DFT results

When a neutral Ta vacancy in a sheet of NiTa2S6 (27-atom cell, from the pure elements) is calculated with PET-OMat-S (machine-learned potential), the defect formation energy is 6.3 eV.

When V4O2HF7 (space group P1) is calculated with PET-OMat-S (machine-learned potential) (remark: doubtful: the cell and its end members may not have kept one structure), the energy of mixing from V2OF4 and V2OH4 in the C2/c structure is 9.857 meV/atom.

When the (100) surface of ScTe2 (space group Immm) (11.7 Å film) is calculated with HSE06 (remark: doubtful: it includes the strain energy of another functional's geometry), the surface energy is 0.6 J/m².

When a Co4ScSb2(1 0 0) slab (space group P42/mnm) (slab thickness = 3.6 Å) is calculated with PBEsol, the density of states within about 0.2 eV of the Fermi level is 1.643 states/eV per atom, the spin polarisation near the Fermi level is -66.41 % and the largest spin moment on one atom is 1.822 μB.

When Al3V12Ge (space group Pmmm) is calculated with HSE06, the density of states within about 0.4 eV of the Fermi level is 0.929 states/eV per atom.

When a D022 Al3Nb(1 0 0) slab (slab thickness = 7.6 Å) is calculated with PBEsol, the density of states within about 0.2 eV of the Fermi level is 0.598 states/eV per atom.

When Ga-site Ta (TaGa) in 3C-GaP (substituted fraction x = 1/16) is calculated with LDA, the net spin moment of the cell is 1.902 μB and the largest spin moment on one atom is 0.888 μB.

When ZrMo2SiC4 (space group P3m1) is calculated with OFR2 (remark: doubtful: it includes the strain energy of another functional's geometry), the energy of formation is 0.0 eV per atom.

When a GeSe(1 0 0) slab (space group Imm2) (slab thickness = 11.3 Å) is calculated with HSE06, the electron affinity is 4.1 eV. Experimentally, GeSe (Pnma) has an electron affinity of 4.27 eV (ionisation energy less the band gap).

We ran HSE06 on an Ag3Hf(1 0 0) slab (space group P4/nmm) (slab thickness = 6.4 Å) and found that its calculated band gap is 0.0 eV.

We ran HSE06 on S-site As (AsS) in ZnCu2SiS2Te2 (space group Fmm2) (substituted fraction x = 1/8) (remark: doubtful: it includes the strain energy of another functional's geometry) and found that its substitution energy is 1.5 eV.

We ran PBEsol on a NiNb(1 0 1) slab (space group P4/mmm) (slab thickness = 13.2 Å) and found that its work function is 4.7 eV.

When an AlCdAsSe(11-20) slab (space group R3m) (slab thickness = 8.2 Å) is calculated with LAK (remark: doubtful: it includes the strain energy of another functional's geometry), the surface energy is 0.5 J/m².

We ran PBEsol on Te-site Si (SiTe) in kesterite-type ZnCu2GeTe4 (substituted fraction x = 1/16) and found that its substitution energy is 1.4 eV.

We ran r²SCAN on L21 AlFe2Ti and found that its density of states within about 0.2 eV of the Fermi level is 0.766 states/eV per atom, its mean Fermi velocity is 2.155 10⁵ m/s, its spin polarisation near the Fermi level is -91.82 % and its largest spin moment on one atom is 0.796 μB.

When an atomically thin sheet of Sb2SSeTe is calculated with r²SCAN, the ionization potential is 5.2 eV.

When U2W (space group I4/mmm) is calculated with r²SCAN, the density of states within about 0.2 eV of the Fermi level is 2.110 states/eV per atom and the mean Fermi velocity is 2.351 10⁵ m/s.

When Hf-site Mn (MnHf) in Al2Ti4HfC3 (space group R3m) (substituted fraction x = 1/4) is calculated with PBEsol, the substitution energy is 1.2 eV.

We ran r2SCAN+D3(BJ)+SOC on Sr substituting for Ba in Ba2ZnAl7 (space group P-4m2) (1 in 8) and found that its substitution energy is 0.0 eV.

When ReMg7C12 (space group Cm) (dopants far apart) is calculated with PBEsol (remark: doubtful), the net spin moment of the cell is 0.432 μB, the largest spin moment on one atom is 0.104 μB and the interaction energy of the pair (negative for attraction) is -2.128 eV.

When AuCu2Mg (space group F222) is calculated with PBEsol, the volume is 14 Å³ per atom.

We ran PBEsol on the (11-20) surface of FrKCl2 (space group R-3m) (11.7 Å film) and found that its electron affinity is 1.5 eV.

We ran r2SCAN+SOC on Ag-site Mg (MgAg) in Cu8Ag (space group I4/mmm) (substituted fraction x = 1/5) and found that its density of states within about 0.4 eV of the Fermi level is 0.281 states/eV per atom.

We ran HSE06 on In2Mg2Ca3 (space group Immm) and found that its density of states within about 0.2 eV of the Fermi level is 0.353 states/eV per atom.

We ran PBEsol on the (100) surface of Ni3Al (space group Pmmn) (8.1 Å film) and found that its density of states within about 0.2 eV of the Fermi level is 1.373 states/eV per atom.

We ran HSE06 on In substituting for Al in B2 CoAl (space group Pm-3m) (1 in 16) and found that its substitution energy is 2.5 eV.

We ran HISS on GeS2 (space group Fdd2) and found that its calculated smallest direct gap is 4.164 eV.

We ran PBEsol on a ZnCd5S2Se4(10-10) slab (space group P31m) (slab thickness = 18.9 Å) and found that its electron affinity is 4.5 eV.

When a Pd2Nb(0 1 0) slab (space group Immm) (slab thickness = 5.9 Å) is calculated with HSE03, the calculated band gap is 0.0 eV.

We ran vdW-DF-cx on neutral Cu on the Au site (CuAu) (next to 2 Au and 10 Cu) in Cu7Au3 (space group P-1) (in the copper-rich limit, using a cell of 30 atoms) (remark: doubtful: it includes the strain energy of another functional's geometry) and found that its defect formation energy is 0.1 eV.

When Y3Cu3AlIn2 (space group Amm2) is calculated with PET-OMat-S (machine-learned potential), the bulk modulus is 76 GPa.

When MnCu2SiS4 (space group I-42m) is calculated with PBEsol, the mean electron mass is 1.65 electron masses.